formula; symmetry; case; method; remark; result; observed
HgF; No. 186; -; r²SCAN; doubtful: it includes the strain energy of another functional's geometry; energy difference ΔE with respect to the I4/mmm phase 355.3 meV atom⁻¹; -
1T-HfS2; No. 164; -; rev-vdW-DF2; -; min. optical phonon freq. at Γ (imag. as negative) 149.2 1/cm; -
Si2GeO6; No. 21; -1% equibiaxial strain in (001); GGA-PBE; -; "elastic strain energy 1.244 meV atom⁻¹; direction-averaged in-plane stress σ_ip (positive for tension) -1.168 GPa"; -
ordered In1.5Ga0.5O3; No. 146; -0.75% equibiaxial strain in (0001); PET-OMat-S (machine-learned potential); -; "elastic strain energy 1.278 meV atom⁻¹; direction-averaged in-plane stress σ_ip (positive for tension) -2.286 GPa"; -
YAlO3; No. 148; -; MACE-MPA-0+D3(BJ) (machine-learned potential); without LO-TO splitting; highest phonon wavenumber at q = 0 (without LO–TO splitting) 676 1/cm; -
19H-SiC; P3m1; +1.2% biaxial strain in the (0001) plane; Vashishta (force field); -; "elastic strain energy 4.064 meV atom⁻¹; direction-averaged in-plane stress σ_ip (positive for tension) 5.140 GPa"; -
Mg2H2GeO5; No. 44; under +3% shear between [010] and [001]; PBE0@PBE; -; calculated electronic band gap 6.33 eV; -
NaLaTi2O6; I-42m; -2.4% biaxial strain in the (001) plane; PBEsol+U; -; calculated electronic band gap 2.50 eV; -
Sc2Ge2Te5; No. 164; -; GW (G₀W₀@PBE); -; calculated electronic band gap 1.03 eV; -
Pb2ZrTiO6; No. 25; +1.5% equibiaxial strain in (001); r²SCAN; doubtful: the cells may differ in a second way, such as a distortion that only some of them made, so their differences needn't come from the stated change; electron band mass 1.01 m_0; -
sphalerite (ZnS); -; -; PBE0; -; calculated electronic band gap 4.16 eV; band gap = 3.6 eV (β, 0 K)
Al6P4SbAs; No. 8; -; GGA-PBEsol; doubtful; electron band mass 0.31 m_0; -
PbCdSeTe; No. 160; -; PET-OMat-S (machine-learned potential); -; bulk modulus B_0 45 GPa; -
RuZrTiN3; No. 156; -; LDA; -; average DOS within approximately ±0.2 eV of the Fermi level 0.387 states/eV per atom; -
Cd2GeSiO6; No. 146; uniaxially strained by +2.4% along [0001]; r²SCAN; -; static dielectric constant ε_0 12.9; -
L10 NiCu; P4/mmm; -1.6% biaxial strain in the (001) plane; r²SCAN; -; "mean Fermi speed 3.388 10⁵ m/s; elastic strain energy 3.304 meV atom⁻¹; direction-averaged in-plane stress σ_ip (positive for tension) -3.492 GPa"; -
InPS4; No. 82; -; MACE-MPA-0 (machine-learned potential); -; volume per atom 25.5 Å³/atom; volume = 23.87 Å³/atom (diffraction)
1T-TaSe2; -; -1.5% equibiaxial strain in (0001); rev-vdW-DF2; without LO-TO splitting; highest phonon wavenumber at q = 0 (without LO–TO splitting) 265 1/cm; -
KCu3VS4; P-43m; -; MACE-MPA-0 (machine-learned potential); -; "second-order elastic constant C11 69.71 GPa; second-order elastic constant C12 34.48 GPa; second-order elastic constant C44 -6.16 GPa"; -
In4GaAlAs6; P3m1; -; PET-OMAD-S (machine-learned potential); -; "polycrystalline shear modulus in the Voigt-Reuss-Hill approximation 27.43 GPa; E_VRH 70.70 GPa; second-order elastic constant C11 93.76 GPa; second-order elastic constant C12 41.39 GPa; second-order elastic constant C13 29.03 GPa; second-order elastic constant C33 115.9 GPa"; -
Cs2AuBiBr6; No. 123; under 4 GPa pressure; PBE+D3(BJ); doubtful; average DOS within approximately ±0.2 eV of the Fermi level 0.150 states/eV per atom; -
Cr2V4O11; No. 12; -; PBE+U; -; volume per atom 11.7 Å³/atom; -
YAlN2; No. 141; under 9 GPa pressure; GGA-PBE; -; calculated electronic band gap 1.11 eV; -
BiRu2AsO6; No. 146; -1% equibiaxial strain in (0001); GGA-PBEsol; -; volume per atom 11.5 Å³/atom; -